Calculated properties

Formula  Symmetry  Case  observed  Method  Calculated energy gap [eV]
BaLu2S4  Pnma  -  -  r2SCANh  2.63
CoBrCl  Cc  -  -  r²SCAN  1.99
behierite (tantalum borate)  -  -  -  HSE06  5.30
Na2NiF4  Cmmm  -  -  r2SCAN+rVV10  3.29
scheelite-type barium tungstate  -  -  -  PBE0  7.19
CsSbF6 (cesium hexafluoroantimonate)  Fm-3m  -  -  HSE06  8.18
SrGeOSe2  P212121  -  band gap = 3.16 eV (UV-vis diffuse reflectance)  HSE06  3.44
Na2TiTeO6  R3  -  -  HSE06  4.47
MnF4 (manganese tetrafluoride)  Cmce  -  -  r2SCAN+rVV10  1.33
Na5AuAs2  P63/mmc  -  -  r²SCAN  0.64
BaPt(CN)4  Immm  -  -  HSE06  4.63
K6(CO3)2(O2)  C2  spin-paired calculation  -  r²SCAN  3.02
Pt2Be  I4/mmm  -  -  r²SCAN  0.00
MnB2O4  P21  -  -  r2SCAN+U  4.29
RbU2O6  Cmcm  -  -  HSE06  2.93
LiCaBi  P-62m  -  -  HSE06  1.18